Q: What does DFT (r2SCAN) give for AuScSb in P63/mmc, #194?
A: The compression modulus is 87 GPa.

Q: What does r2SCAN+rVV10 give for β-Ag2Te in P21/c?
A: The compression modulus is 38 GPa.
Experimentally, it has a bulk modulus of 66.48 GPa (monoclinic beta-Ag2Te, powder, 300 K, high-pressure XRD).

Q: What does DFT (r2SCAN) give for CrB-type GaLu?
A: The compression modulus is 79 GPa.

Q: What does DFT (r2SCAN) give for Mg3Li4B2 in P-6m2, #187 (spin-unpolarized)?
A: The compression modulus is 33 GPa.

Q: What does DFT (r2SCAN) give for Ni4Co5Mg3B6 in P2, #3?
A: The compression modulus is 202 GPa.

Q: What does DFT (r2SCAN) give for LiKSe in P4/nmm, #129?
A: The compression modulus is 26 GPa.

Q: What does DFT (r2SCAN) give for Ti2LaKS6 in C2/m, #12?
A: The compression modulus is 26 GPa.

Q: What does DFT-PBE give for NbFeAs in P-62m (no spin)?
A: The compression modulus is 211 GPa.

Q: What does DFT (r2SCAN) give for CuTi2 in I4/mmm, #139?
A: The compression modulus is 134 GPa.

Task: estimate the DFT (r2SCAN) result for Co2YB2 in I4/mmm, #139.
Answer: compression modulus 155 GPa

Task: estimate the DFT (r2SCAN) result for Co3GdB2 in P6/mmm, #191.
Answer: compression modulus 205 GPa

Q: What does DFT (r2SCAN) give for CdCu2Gd2 in P4/mbm, #127?
A: The compression modulus is 71 GPa.

Task: estimate the DFT (r2SCAN) result for Be2NiB2 in I4/mmm, #139.
Answer: compression modulus 180 GPa

Q: What does r2SCAN+rVV10 give for Cd4Ag2PdRh in P4/mmm, #123?
A: The compression modulus is 112 GPa.

Task: estimate the DFT (r2SCAN) result for SnIrTh in P-62m, #189.
Answer: compression modulus 142 GPa

Task: estimate the r2SCAN+rVV10 result for HgB2O3F2 in Cmc21, #36.
Answer: compression modulus 28 GPa

Task: estimate the DFT (r2SCAN) result for Co2ZnSe4 in Fd-3m, #227.
Answer: compression modulus 95 GPa

Q: What does DFT-PBE give for Al7Pt2Ni7 in R-3m, #166?
A: The compression modulus is 169 GPa.

Q: What does DFT-PBE give for A15 IrNb3?
A: The compression modulus is 222 GPa.

Q: What does r2SCAN+rVV10 give for Ti2ScAgTe6 in P-31m, #162?
A: The compression modulus is 43 GPa.

Q: What does DFT-PBE give for zirconium(IV) oxide (ZrO2) in Pca21, #29?
A: The compression modulus is 181 GPa.
Experimentally, ZrO2 (ZrO2 type, 7-coordinated, P21/c) has a bulk modulus of 210 GPa.

Task: estimate the r2SCAN+rVV10 result for NaKP3 in Fmmm, #69.
Answer: compression modulus 25 GPa

Q: What does r2SCAN+rVV10 give for In2Po2Te in Cc, #9?
A: The compression modulus is 25 GPa.

Q: What does DFT-PBE give for erbium orthochromite (ErCrO3) in Pnma, #62?
A: The compression modulus is 194 GPa.